Simulation summary

LDA gives Y2ScInN4 in C2/m (+2% biaxial strain in the (100) plane, other dimensions held) a theoretical bandgap energy of 0.84 eV.
HSE06@PBE gives PF5 in P63/mmc a theoretical bandgap energy of 10.09 eV.
HSE06 predicts that rhombohedral ordered Ge0.5Si2.5N4 in R-3m has a theoretical bandgap energy of 3.67 eV.
HSE06 predicts that SrAl2B2Se7 in R32 has a theoretical bandgap energy of 2.83 eV.
As measured, CdSe (F-43m) has a band gap of 1.7 eV (zincblende, 300 K). GW (G₀W₀@PBE) predicts that zinc-blende CdSe has a theoretical bandgap energy of 1.11 eV.
PBEsol gives Mg2LaTe3F in P-6m2 a theoretical bandgap energy of 1.39 eV.
LDA predicts that monoclinic CrSSe in P2/m (remark: doubtful) has a theoretical bandgap energy of 0.00 eV.
Experiment gives unstrained TlCl (Pm-3m) a band gap of 3.2 eV (single crystal, luminescence excitation spectra). HSE06@PBE gives cubic TlCl in Fm-3m (uniaxial [001] strain of +2.25%, laterally clamped) a theoretical bandgap energy of 3.37 eV.
When GaAl2N3 (alloy, P63mc) is measured, the band gap is 4.87 eV (film, optical transmittance and reflectance). HSE06@PBE predicts that trigonal GaAl2N3 in P3m1 (ε_biax = +0.5% in the (0001) plane) has a theoretical bandgap energy of 4.05 eV.
LDA predicts that monoclinic TiVCo2Si2 in P21/m (ε_biax = -2% in the (001) plane) has a theoretical bandgap energy of 0.00 eV.
Experimentally, unstrained Ta2NiS5 (Cmcm) has a band gap of 0.3 eV (single crystal, 15 K, electronic Raman scattering). LDA predicts that Ta2NiS5 in Cmcm (-0.5% biaxial strain in the (010) plane) has a theoretical bandgap energy of 0.00 eV.
PW91 gives tetragonal Mn3Pt3Ni2 in P4mm (remark: not the ground state) a theoretical bandgap energy of 0.00 eV.
HSE06 gives a free-standing 2D crystal of ordered Ti0.5Zr0.5Se2 (remark: doubtful: the step to a band edge, which was taken from another method's bands, may not hold here) a theoretical bandgap energy of 0.31 eV.
revPBE predicts that rhombohedral CuFe in R-3m has a theoretical bandgap energy of 0.00 eV.
PBEsol predicts that monoclinic Pb3Sn2TiO9 in Pm has a theoretical bandgap energy of 1.72 eV.
PBE predicts that In2Al3NAs4 in Cm has a theoretical bandgap energy of 0.00 eV.
HSE06@PBE gives orthorhombic ordered Sn0.5Ge0.25Si0.25O2 in Cmm2 (+2% (001) biaxial strain, out-of-plane dimension fixed) a theoretical bandgap energy of 2.61 eV.
In the lab, unstrained InAs (F-43m) shows a band gap of 0.36 eV. B3PW91 predicts that InAs (ε_biax = +2.4% in the (111) plane) (remark: doubtful: the step to a band edge, which was taken from another method's bands, may not hold here) has a theoretical bandgap energy of 0.49 eV.
revPBE predicts that AuLi2AsTe4 in P-42m (-2.4% biaxial strain in the (110) plane) has a theoretical bandgap energy of 0.00 eV.
As measured, BeS (F-43m) has a band gap of 5.5 eV. HSE06@PBE gives zinc-blende BeS in F-43m a theoretical bandgap energy of 4.06 eV.
In experiments on unstrained Pd (Fm-3m), the band gap is 0 eV (a metal, no gap). PBEsol gives hcp Pd in P63/mmc (+2.25% [1-100]/[0001] shear strain) a theoretical bandgap energy of 0.00 eV.
LDA gives tetragonal ordered FeS0.5Se0.5 in P4mm a theoretical bandgap energy of 0.00 eV.
HSE06@PBE predicts that trigonal ordered Hf0.5Zr0.5S1.5Se0.5 in P3m1 (-1% uniaxial strain parallel to [0001]) has a theoretical bandgap energy of 1.27 eV.
When SnSSe (alloy, P-3m1) is measured, the band gap is 1.59 eV (nanostructure, diffuse reflectance). HSEsol predicts that Janus SnSSe in P3m1 has a theoretical bandgap energy of 1.40 eV.